Calculations on a neutral N vacancy in Hf3Al3N [Fd-3m] with DFT-r2SCAN yield a change in net magnetic moment per vacancy of 0.00 μB.
Calculations on Sr4Nb3O10 [I4/mmm] with r2SCAN+rVV10 yield a mean atomic volume of 13.6 Å^3/atom.
Calculations on Ni5Be3 [P4/mmm] with DFT-r2SCAN yield a bulk modulus B of 205 GPa.
Calculations on Ho2SiI2 [R-3m, #166] with DFT-HSE06 (remark: 4f levels left out) yield a computed VBM–CBM gap of 0.41 eV.
Calculations on a TlCl(010) slab [Cmcm, #63] with band alignment in G0W0 (on r2SCAN's bands) yield an ionization energy (G0W0) of 6.67 eV and a one-shot GW electron affinity at the most stable facet of 2.59 eV.
Calculations on the (0001) surface of NaCa3Pd8 [R3m] with RPA, on RPBE's structures yield an adsorption energy ΔE_ads of H at the random-phase approximation (RPA) level of -0.61 eV, an E_ads^RPA(CO) of -1.58 eV and a RPA adsorption energy of H relative to that of CO of 0.97 eV.
With DFT-r2SCAN, we obtain for InLa3Te2 [Immm, #71] a ΔH_f of -1.44 eV atom⁻¹.
With DFT-r2SCAN, we obtain for YLiSi [P-62m, #189] a mean atomic volume of 20.2 Å^3/atom.
With learned potential, on a structure that it relaxed and DFT didn't, we obtain for a Zr5N2(510) slab [C2/c, #15] a H adsorption energy from a machine-learned potential (geometry optimized with that potential, not DFT) of -1.33 eV.
With DFT-r2SCAN, we obtain for the (0001) surface of Ni2TiSi [P63/mmc] an adsorption energy of the undissociated H2S molecule with the r²SCAN meta-GGA of -1.01 eV.
With DFT-r2SCAN, we obtain for Sc3AsTe3 [I4_132, #214] a D_calc of 5.22 g/cc, an energy relative to competing phases of 22 meV/atom, an E_coh of 4.57 eV atom⁻¹ and a total DOS at the Fermi energy of 0.05 per eV per atom.
With DFT-r2SCAN, we obtain for Fe47MgGe16 [I4/mmm, #139] a relative gain in the moments on expanding the lattice by 1% in volume of 0.60 %.
With r2SCAN+rVV10, we obtain for SbTe2 [P-3m1, #164] a surface energy for the energetically favored orientation and termination of 0.19 J/m^2 and a work function Φ for the most stable facet and termination of 4.38 eV.
Calculations on a Bi3Te2Se2(10-1) slab [C2/m, #12] with r2SCAN+rVV10 yield a surface energy σ of 0.27 J/m^2.
With r2SCAN+rVV10, we obtain for ZrBi [Fm-3m] a shear modulus of 36 GPa and a Young's modulus E of 95 GPa.
With the study of adsorption in HSE06 (starting from r2SCAN's structures), we obtain for an Au7SrBa12(11-20) slab [R-3, #148] a DFT-HSE06 adsorption energy of atomic hydrogen of -0.333 eV, a ΔE_ads(CO) at the HSE06 level of -0.95 eV and a difference in adsorption energy (H minus CO) at the HSE06 level of 0.62 eV.
With DFT-r2SCAN, we obtain for the (120) surface of NaCu7Ga8O16 [C2/m] an ionization potential (IP) of 4.70 eV.
With the study of a defect (r2SCAN+rVV10, against HSE06's band edges), we obtain for P on O's site in C6O2F4 [P21/c] a defect formation energy for a midgap Fermi level, minimized over the allowed atomic chemical potentials of 5.85 eV.
With r2SCAN+rVV10, we obtain for an AlLi5Si2O8(010) slab [Pc, #7] a depth of the valence band maximum below the vacuum level in semilocal DFT of 6.39 eV and a semilocal electron affinity χ = E_vac − E_C of 0.61 eV.
Calculations on Cd2GeTe4 [I-4] with r2SCAN+rVV10 yield a ΔH_f of -0.31 eV atom⁻¹.
Calculations on Ca2GaTaO6 [P21/m] with DFT-r2SCAN yield a net spin moment of 0.00 μB/atom.
With DFT-r2SCAN, we obtain for GaDy3O6 [Cmc2_1, #36] a mean atomic volume of 13.2 Å^3/atom. Experiment gives GaDy3O6 (Cmc21) a volume of 13.43 Å³/atom (diffraction).
With DFT-r2SCAN, we obtain for SnCu4 [I4/m, #87] a D_calc of 9.19 g/cc, an energy relative to competing phases of 50 meV/atom, an E_coh of 3.72 eV atom⁻¹ and a total DOS at the Fermi energy of 0.24 per eV per atom.
Calculations on AgH7C5O2 [P2_1/c, #14] with DFT-HSE06 yield a computed minimum direct energy gap of 3.98 eV and a computed electronic band gap E_g with SOC included of 3.89 eV.